DFT results

monazite-type calcium sulphate, Se-on-S substitution (Se$_{S}$), substituted fraction x = 1/4
functional: r2SCAN
computed largest energy gap near the Fermi level: 5.187 eV
computed electronic gap between occupied and empty levels: 5.187 eV

ScIn$_{2}$Ga$_{3}$N$_{6}$ [P3m1], C-on-N substitution (C$_{N}$) (next to 3 Ga and 1 Sc), substituted fraction x = 1/24
functional: AM05
remark: doubtful
computed largest energy gap near the Fermi level: 0.471 eV

La$_{2}$Y$_{2}$Sc$_{2}$O$_{9}$ [Cm], neutral O-site vacancy (V$_{O}$) (site 6 of 9), 30-atom supercell
functional: DD-r2SCANH
computed largest energy gap near the Fermi level: 3.429 eV
computed electronic gap between occupied and empty levels: 2.546 eV

GaAl3PAs3 [Amm2], neutral As-on-P antisite, 64-atom cell
functional: PBEsol
computed largest energy gap near the Fermi level: 1.146 eV
computed electronic gap between occupied and empty levels: 1.146 eV

In3N2P [Cc], neutral O interstitial, 36-atom cell
functional: HSE06
computed largest energy gap near the Fermi level: 0.394 eV
computed electronic gap between occupied and empty levels: 0.394 eV

beta-CuCNS [P6$_{3}$mc], Co-on-Cu substitution (Co$_{Cu}$), substituted fraction x = 1/8
functional: PBEsol
remark: doubtful
computed largest energy gap near the Fermi level: 0.942 eV
expt.: undoped CuCNS (P63mc): band gap 3.6 eV

Tl$_{3}$TaS$_{4}$ [I$\bar{4}$3m], Mo-on-Ta substitution (Mo$_{Ta}$), substituted fraction x = 1/4
functional: PBEsol
computed largest energy gap near the Fermi level: 1.920 eV
computed electronic gap between occupied and empty levels: 0.000 eV
expt.: undoped Tl3TaS4 (I-43m): optical gap 2.6 eV (optical transmittance edge)

SnTeS$_{4}$, 2D sheet
functional: HISS
computed largest energy gap near the Fermi level: 1.614 eV
computed electronic gap between occupied and empty levels: 1.614 eV

SnGe$_{2}$SiO$_{8}$ [P2/m]
functional: SCAN0
computed largest energy gap near the Fermi level: 4.973 eV
computed electronic gap between occupied and empty levels: 4.973 eV

SrCaCu$_{2}$F$_{8}$ [I$\bar{4}$], Cr-on-Cu substitution (Cr$_{Cu}$) (site 2 of 2), substituted fraction x = 1/8
functional: DD-r2SCANH
remark: doubtful
computed largest energy gap near the Fermi level: 3.765 eV

La3CdAlS7 [P63], neutral Al interstitial, 24-atom cell
functional: PBEsol
computed largest energy gap near the Fermi level: 1.174 eV
computed electronic gap between occupied and empty levels: 0.000 eV

delafossite copper gallium oxide, Pd-on-Cu substitution (Pd$_{Cu}$), 25% Pd-doped
functional: PBE0
remark: doubtful
computed largest energy gap near the Fermi level: 1.543 eV
expt.: undoped CuGaO2 (R-3m): band gap 2.55 eV (powder, optical absorption)

SrSeO$_{3}$ (strontium selenite) [Pnma], Zr-on-Se substitution (Zr$_{Se}$), substituted fraction x = 1/8
functional: LDA
computed largest energy gap near the Fermi level: 3.815 eV
computed electronic gap between occupied and empty levels: 3.815 eV

SrSnO$_{3}$ (strontium stannate) [Imma], Si-on-Sn substitution (Si$_{Sn}$), 8.33% Si-doped
functional: PBEsol
computed largest energy gap near the Fermi level: 1.782 eV
computed electronic gap between occupied and empty levels: 1.782 eV
expt.: undoped SrSnO3 (perovskite, Pnma): optical gap 4.06 eV

Cs2InBiI6 [R-3], Sb substituting for Bi, 1 in 4
functional: HSE06
computed largest energy gap near the Fermi level: 1.240 eV
computed electronic gap between occupied and empty levels: 1.240 eV

monoclinic cobalt metagermanate, Ga-on-Ge substitution (Ga$_{Ge}$), substituted fraction x = 1/8
functional: HSE06
computed largest energy gap near the Fermi level: 1.154 eV
computed electronic gap between occupied and empty levels: 0.691 eV
total magnetic moment per cell: 25 μB
maximum local spin moment: 3.099 μB

Na$_{2}$LaYSe$_{4}$ [P2/m], neutral Na-site vacancy (V$_{Na}$) (site 2 of 2), 32-atom supercell
functional: HSE06
computed largest energy gap near the Fermi level: 2.774 eV
computed electronic gap between occupied and empty levels: 0.000 eV

Pb3Sn3SSe5 [P3m1], neutral Sn-on-Se antisite (site 2 of 5), 36-atom cell
functional: vdW-DF-cx
computed largest energy gap near the Fermi level: 0.210 eV
computed electronic gap between occupied and empty levels: 0.000 eV

Zn$_{3}$Mo$_{2}$O$_{9}$ [P2$_{1}$/m], In-on-Zn substitution (In$_{Zn}$) (site 3 of 3), substituted fraction x = 1/6
functional: HSE06
computed largest energy gap near the Fermi level: 3.968 eV
computed electronic gap between occupied and empty levels: 0.000 eV

Cs4Ag2PBi [Amm2], neutral Ag-on-Bi antisite, 32-atom cell
functional: SCAN+rVV10
computed largest energy gap near the Fermi level: 0.539 eV
computed electronic gap between occupied and empty levels: 0.539 eV

CuAu-type copper indium sulfide, Ga-on-In substitution (Ga$_{In}$), substituted fraction x = 1/8
functional: HSE06
computed largest energy gap near the Fermi level: 1.262 eV
computed electronic gap between occupied and empty levels: 1.262 eV
expt.: undoped CuInS2 (chalcopyrite, I-42d): band gap 1.53 eV (single crystal, 300 K, spectroscopic ellipsometry)

Ga3Al3P4As2 [Cm], neutral Ga-on-As antisite (site 2 of 2), 36-atom cell
functional: DD-RSH-CAM
remark: doubtful: the moment doesn't fit the electron count, so bands are partly filled on this k-mesh
computed largest energy gap near the Fermi level: 0.909 eV
computed electronic gap between occupied and empty levels: 0.000 eV
total magnetic moment per cell: 0.750 μB
maximum local spin moment: 0.152 μB

Cs$_{2}$AuBi [Cmcm], P-on-Bi substitution (P$_{Bi}$), substituted fraction x = 1/8
functional: HSE06
computed largest energy gap near the Fermi level: 1.358 eV
computed electronic gap between occupied and empty levels: 1.358 eV

CuWO$_{4}$ (copper(II) tungstate) [P2$_{1}$/c], Ta-on-W substitution (Ta$_{W}$), substituted fraction x = 1/4
functional: HSEsol
remark: not the ground state
computed largest energy gap near the Fermi level: 0.791 eV
computed electronic gap between occupied and empty levels: 0.791 eV
total magnetic moment per cell: 5 μB
maximum local spin moment: 1.071 μB
expt.: undoped CuWO4 (triclinic, wolframite-related, P-1): band gap 2.3 eV (300 K, optical absorption)

HgIn$_{4}$P$_{4}$S [R3m], Ga-on-In substitution (Ga$_{In}$) (site 2 of 4), substituted fraction x = 1/16
functional: HSE06
computed largest energy gap near the Fermi level: 1.206 eV
computed electronic gap between occupied and empty levels: 1.206 eV

CsRbMg$_{2}$Bi$_{2}$ [P4mm]
functional: LDA
computed largest energy gap near the Fermi level: 0.262 eV
computed electronic gap between occupied and empty levels: 0.262 eV

stannite copper zinc tin sulfide, As-on-Cu substitution (As$_{Cu}$), substituted fraction x = 1/10
functional: HLE16
computed largest energy gap near the Fermi level: 0.516 eV
computed electronic gap between occupied and empty levels: 0.516 eV

Ga$_{2}$PAs [Pmc2$_{1}$], Al-on-Ga substitution (Al$_{Ga}$) (site 4 of 4), 6.25% Al-doped
functional: evGW@r2SCAN
remark: doubtful: differences from other cells or methods may come from unequal k-meshes, smearings or other settings
computed largest energy gap near the Fermi level: 1.676 eV
computed electronic gap between occupied and empty levels: 1.676 eV
expt.: undoped GaP0.5As0.5 (alloy, F-43m): band gap 2.05 eV

HgZn$_{2}$S$_{3}$ [R3]
functional: HSE06
computed largest energy gap near the Fermi level: 2.024 eV
computed electronic gap between occupied and empty levels: 2.024 eV

tetragonal perovskite lead titanium oxide, C-on-O substitution (C$_{O}$) (1-fold site), substituted fraction x = 1/18
functional: LDA
remark: doubtful
computed largest energy gap near the Fermi level: 0.400 eV

CsAlTe$_{2}$ [C2/c], Se-on-Te substitution (Se$_{Te}$), substituted fraction x = 1/24
functional: PBE0-1/3
computed largest energy gap near the Fermi level: 4.079 eV
computed electronic gap between occupied and empty levels: 4.079 eV

MgNiP2O7 [C2]
functional: HSE06
computed largest energy gap near the Fermi level: 5.404 eV
computed electronic gap between occupied and empty levels: 5.404 eV
maximum local spin moment: 1.775 μB